Calculated properties

formula  space group  case  theory  remark  result  lab value
SnPbSTe  P4/mmm  -  PET-MAD-S 1.6 (machine-learned potential)  -  E_form -0.4 eV atom⁻¹  -
Bi₂Se₂Te  -  freestanding sheet, two monolayers in the same orientation, selenium above selenium  HSE06@PBE  -  EA 4.5 eV  -
LaYRh2As2  Imm2  1 + 1 superlattice  DFT (LDA)  -  DOS near E_F (about ±0.4 eV) 0.568 states/eV per atom  -
RhCo  P4/mmm  periodic 3/3 multilayer  DFT-PBE  -  cell volume per atom 13 Å3/atom  -
vanadium disulfide  -  freestanding sheet, double layer, 180° relative rotation, S facing a hollow of the other layer  DFT (LDA)  -  magnetic moment per atom 0.0 μB/atom  -
NbTaNaKO₆  R3  periodic 1/1 multilayer  DFT-PBE  -  ρ_calc 5.543 g/cm3; mean nearest-neighbour (NN) spacing 2.081 Å; a 5.669 Å; length of lattice vector c 13.95 Å; Na–neighbour distance averaged over the 6 closest atoms 2.726 Å; K–neighbour distance averaged over the 6 closest atoms 2.798 Å  -
Fe2MnNiB4  Pm  1 + 1 superlattice  DFT-PBEsol  -  E_form -0.4 eV atom⁻¹  -
Ga₃Al₃P₂As₄  P4̄m2  periodic 1/1 multilayer  DFT-PBE  -  E_form -0.4 eV atom⁻¹  -
silicon diselenide  Ibam  -  PBE+D3(BJ)  -  cell volume per atom 27 Å3/atom  volume 28.25 Å³/atom (diffraction)
BAlSbAs  Pm  periodic 3/3 multilayer  DFT-PBEsol  -  DOS near E_F (about ±0.4 eV) 0.106 states/eV per atom  -
Bi2SeTe2  -  sheet  DFT-HSE06  -  calculated minimum vertical band gap 1.722 eV  -
cadmium bromide  -  freestanding sheet, bilayer, 0° twist, Br atop Cd  HSEsol  -  EA 3.9 eV  -
GaInSe₂  -  freestanding sheet, two monolayers in the same orientation, selenium above selenium  HSEsol  -  calculated band gap 2.0 eV  -
platinum dioxide  -  freestanding sheet, two monolayers in the same orientation, oxygen above oxygen  HSE06@PBE  -  EA 5.0 eV  -
palladium diarsenide  C2/c  -  GLLB-SC  doubtful: the k-points may have missed a band edge, or a crossing of bands  calculated band gap 0.3 eV  -
NbTaLi₂O₆  R3  -  MACE-MPA-0 (machine-learned potential)  -  cell volume per atom 11 Å3/atom  -
SnSi₂GeO₈  P4̄m2  periodic 2/2 multilayer  DFT (LDA)  -  harmonic average of the effective mass of holes over crystal directions 2.304 m₀  -
NbTaC₂  Pmma  -  WC  -  DOS near E_F (about ±0.4 eV) 0.426 states/eV per atom  -
face-centered cubic ruthenium  -  -  DFT-PBE  -  DOS near E_F (about ±0.4 eV) 1.118 states/eV per atom; ħω_p (directional average) 10.36 eV; orientation-averaged ρλ product 3.551 10⁻¹⁶ Ω m²  Ru (P63/mmc): product of resistivity and mean free path 5.06 10⁻¹⁶ Ω m² (film, by Fuchs' model, Fuchs-Sondheimer fit of resistivity against thickness)
platinum  P6₃/mmc  -  EAM (force field)  -  cell volume per atom 15 Å3/atom  Pt (Fm-3m): volume 15.09 Å³/atom (diffraction)
NbPbSi₂C₂Sn₂  Pm  periodic 1/1 multilayer  DFT-PBEsol  -  DOS near E_F (about ±0.4 eV) 0.326 states/eV per atom  -
HfSeTe  -  freestanding sheet, bilayer, one layer rotated by 180°, Te directly above Hf  vdW-DF2  -  adhesion energy between the two layers 0.222 J m⁻²  -
Ru₃ZrC  Pm3̄m  -  DFT-PBE  -  E_form -0.4 eV atom⁻¹  -
Ag₂Th  P6/mmm  -  DFT-PBEsol  -  cell volume per atom 22 Å3/atom  volume 22.65 Å³/atom (diffraction)
Zn₂SeS  Pmn2₁  -  optB88-vdW  -  E_form -0.8 eV atom⁻¹  -
tungsten ditelluride  -  freestanding sheet, bilayer, 0° twist, Te atop W  DFT-HSE06  doubtful: the step to a band edge, which was taken from another method's bands, may not hold here  calculated band gap 1.6 eV  -
V3Mn3Sn2  P-6m2  -  DFT-PBEsol  -  cell volume per atom 14 Å3/atom  -
TiZrSi₂N₄O₂  P1  periodic 2/2 multilayer  DFT-PBEsol  -  E_form -1.8 eV atom⁻¹  -
GaInSSe  -  freestanding sheet, bilayer, one layer rotated by 180°, Se directly above In  DFT-r2SCAN  -  calculated minimum vertical band gap 1.714 eV  -
InGaSb2  P3m1  1 + 1 superlattice  PET-OMat-S (machine-learned potential)  -  Hill-averaged shear modulus G_H 20.87 GPa; polycrystalline Young's modulus (Hill) 53.10 GPa; max. Γ phonon freq. (computed cell) 188.9 cm⁻¹  -
Sn₃HfS₈  R3̄m  -  DFT-r2SCAN  -  cell volume per atom 24 Å3/atom  -
zinc-blende GaSb  F-43m  -  DFT-PBE  -  bulk modulus 45 GPa  bulk modulus 56.1 GPa (4-coordinated)